| Compound | Space group | Case | expt. | Theory | Remark | Result |
|---|---|---|---|---|---|---|
| Sr3Ga2P4 (strontium gallium phosphide) | No. 15 | gap: HSE06, wavelength: 589, thickness: 500 | - | an independent-particle absorption spectrum (r2SCAN+rVV10, shifted to HSE06's gap) | - | calculated blueshift of the optical absorption onset from the electronic band gap 0.54 eV; n at 589 nm 3.29; Δn(589 nm) 0.275 |
| Ni3Ge (nickel germanide) | No. 139 | - | - | PBE | - | mean atomic volume 11.5 Å³/atom |
| Mg3SbO6 | No. 146 | - | - | PBE | - | formation enthalpy -2.02 eV per atom |
| PbBiO2F | P21/m | - | - | HSE06 | - | calculated smallest valence-to-conduction band separation at the same k-point 3.34 eV |
| LiMnVCl6 (lithium manganese vanadium chloride) | No. 149 | - | - | r2SCAN+U+rVV10 | - | calculated energy gap 1.09 eV |
| TlAu2VO4 (thallium gold vanadium oxide) | No. 114 | - | - | r2SCAN | - | mean atomic volume 18.6 Å³/atom |
| Tl3Zn2F7 (thallium zinc fluoride) | No. 139 | - | - | r2SCAN | - | density 7.76 g/cm^3; energy above the convex hull of competing phases 0 meV/atom; cohesive energy (E_coh) 3.53 eV per atom |
| SrSO4 | No. 141 | - | SrSO4 (Pnma): volume = 12.78 Å³/atom (diffraction) | HSE06 | - | mean atomic volume 14.2 Å³/atom |
| CaB4O7 | No. 31 | - | CaB4O7 (P21/c): formation enthalpy = -3360.3 kJ/mol (single crystal, 298 K) | r2SCAN | - | formation enthalpy -2.80 eV per atom |
| PrP3O9 | C2221 | - | - | r2SCAN0 | 4f moments left out | net magnetization 0.00 μ_B/atom |
| BeCoSe2O6 | No. 4 | - | - | r2SCAN+U | - | formation enthalpy -1.37 eV per atom |
| BiMgF7 (bismuth magnesium fluoride) | No. 74 | - | - | r2SCAN | - | mean atomic volume 16.4 Å³/atom |
| KYCo2O5 (potassium yttrium cobalt oxide) | No. 13 | - | - | r2SCAN+U | - | formation enthalpy -2.05 eV per atom |
| NaTlHg2F6 (sodium thallium mercury fluoride) | No. 26 | - | - | r2SCAN+rVV10 | - | density 7.95 g/cm^3; cohesive energy (E_coh) 2.97 eV per atom |
| BaTeF8 | No. 82 | - | - | HSE06 | - | calculated energy gap 5.26 eV |
| KCu3O4 (potassium copper oxide) | No. 65 | - | - | r2SCAN | - | net magnetization 0.00 μ_B/atom |
| FeVF6 (iron vanadium fluoride) | No. 123 | - | - | r2SCAN+U | - | mean atomic volume 14.4 Å³/atom |
| CaRb3AsI2 | No. 160 | - | - | r2SCAN | - | net magnetization 0.00 μ_B/atom |
| ordered K1.5Na0.5CrO5 | No. 12 | non-spin-polarized | - | PBE | - | formation enthalpy -1.61 eV per atom |
| RbAl(SeO4)2 | P-3m1 | - | - | r2SCAN | - | net magnetization 0.00 μ_B/atom |
| UO (uranium oxide) | No. 166 | - | - | r2SCAN+U | - | net magnetization 0.00 μ_B/atom |
| Rb2CuTi2F12 (rubidium copper titanium fluoride) | No. 12 | - | - | r2SCAN+U | the magnetic order is undecided | largest atom-resolved magnetic moment 0.80 Bohr magnetons; magnetization 0.04 T; ferromagnetic stabilization energy relative to the lowest competing magnetic order 0.0 meV per magnetic atom |
| CuNbO3 | C2/m | - | - | PBE | - | density 4.68 g/cm^3; energy above the convex hull of competing phases 24 meV/atom; cohesive energy (E_coh) 5.94 eV per atom |
| ZnSO4 | P-1 | - | - | DD-r2SCANH with spin-orbit coupling | - | calculated energy gap 10.72 eV |